DFT results

We ran BEEF-vdW on the (101) surface of Ba5CaMg4 in P4/mmm (4.2 Å film) and found that its calculated Eg is 0.0 eV. When a substitutional copper impurity at the tantalum site (Cu_Ta) in trigonal TaSi₂ in P3₂12, No. 153 (1 in 9) is calculated with OFR2, the near-Fermi-level density of states (DOS, window half-width ≈ 0.4 eV) is 0.287 states/eV per atom. When a sheet of Ta7Se12 in C2/m (1 layer) is calculated with r2SCAN+D3(BJ), the cleaving energy is 0.5 J/m². When Pt5NiGe4 in Amm2 is calculated with DFT-r2SCAN, the volume per atom is 16 A^3/atom. When orthorhombic MgCdZnTe₃ in Imm2, No. 44 is calculated with DFT (LDA), the directionally averaged hole effective mass (harmonic mean) is 0.233 m0. When tetragonal Hf₅TiRh₄(110) in P4/mmm, No. 123 (9.2 Å film) is calculated with DFT-r2SCAN, the avg. NN distance rNN is 2.710 Å, the film thickness measured between the outermost atomic centers is 7.068 Å and the shortest nearest-neighbor distance is 2.598 Å. We ran r2SCAN+SOC on a neutral Al interstitial in In3AlP4 in R-3m (32-atom cell) and found that its near-Fermi-level density of states (DOS, window half-width ≈ 0.4 eV) is 0.271 states/eV per atom. When a neutral arsenic monovacancy (V_As) in orthorhombic Sc₃CAs in Cmcm, No. 63 (30-atom cell, from the pure elements) is calculated with DFT-HSE06 (remark: doubtful: it includes the strain energy of another functional's geometry), the ΔEf is 4.0 eV. When Ti2AlO in P63/mmc is calculated with rSCAN, the near-Fermi-level density of states (DOS, window half-width ≈ 0.4 eV) is 0.582 states/eV per atom. We ran DFT-PBEsol on tetragonal Co₂B in I4/mcm, No. 140 and found that its unit cell dimension a is 4.902 Å and its length of lattice vector c is 4.184 Å. When Co2B (I4/mcm) is measured, a = 4.997, c = 4.213 Å (tetragonal I4/mcm, 0 K). We ran rVV10 on a neutral molybdenum monovacancy (V_Mo) in trigonal W₂MoS₅Te in P3m1, No. 156 (36-atom cell) (remark: doubtful: the moment doesn't fit the electron count, so bands are partly filled on this k-mesh) and found that its total spin magnetic moment of the cell is 2.5 Bohr magnetons and its largest on-site spin moment is 0.228 Bohr magnetons. We ran DFT-r2SCAN on a neutral cobalt monovacancy (V_Co) (4-fold site) in orthorhombic TiCo₂NiSi₂ in Pmn2₁, No. 31 (24-atom cell) and found that its average displacement of first-nearest-neighbor atoms away from the defect site is -0.124 Å and its displacement d_max of the most displaced host atom is 0.347 Å. We ran DFT-r2SCAN on a substitutional hafnium impurity at the tantalum site (Hf_Ta) in tetragonal Mg₃TaPd₄ in P4/mmm, No. 123 (1 in 4) and found that its unit cell dimension a is 2.977 Å, its length of lattice vector c is 14.29 Å, its mean dopant-site bond length (CN = 12) is 2.884 Å and its volumetric strain based on volume per atom is 0.649 %. When a sheet of WTe2 in Pmn21 (1 layer) is calculated with r2SCAN+rVV10, the near-Fermi-level density of states (DOS, window half-width ≈ 0.2 eV) is 0.133 states/eV per atom. We ran DFT-HSE06 on trigonal Rb₃RhF₆ in P3̄m1, No. 164 and found that its calculated Eg is 4.7 eV. When Ca2La3Ir2 in C2/m is calculated with DFT-r2SCAN, the near-Fermi-level density of states (DOS, window half-width ≈ 0.2 eV) is 0.757 states/eV per atom.